formula	symmetry	case	theory	remark	result	experiment
hexagonal AlHf2	P63/mmc, No. 194	-	LDA	-	density of states within about 0.2 eV of the Fermi level 0.847 states/eV per atom	-
rhombohedral ordered Sc0.4In0.2Al0.4N	R3m, No. 160	-	GGA-PBEsol	-	volume 10.3 Å³ per atom	-
ferroelectric lithium metatantalate	R3c, No. 161	+0.8% equibiaxial strain in (10-10)	SCAN0	-	computed band gap 6.35 eV	unstrained LiTaO3 (R3c): band gap 4.8 eV (powder, UV-vis diffuse reflectance)
tetragonal TaVC2	P4mm, No. 99	-	LDA	-	density of states within about 0.4 eV of the Fermi level 0.478 states/eV per atom	-
tetragonal AlGa2ZnCa	I-4m2, No. 119	+3% equibiaxial strain in (001)	GGA-PBEsol	-	density of states within about 0.2 eV of the Fermi level 0.253 states/eV per atom; mean in-plane stress, positive in tension 3.513 GPa	-
cubic InBa3O	Pm-3m, No. 221	+3% equibiaxial strain in (001)	r²SCAN	-	volume 34.4 Å³ per atom	-
monoclinic sodium metaborate	Cc, No. 9	-	GGA-PBEsol	without LO-TO splitting	top optical phonon 1441 cm⁻¹	-
cubic BiAuCa2	Fm-3m, No. 225	-2.25% equibiaxial strain in (001)	LDA	-	volume 24.4 Å³ per atom	-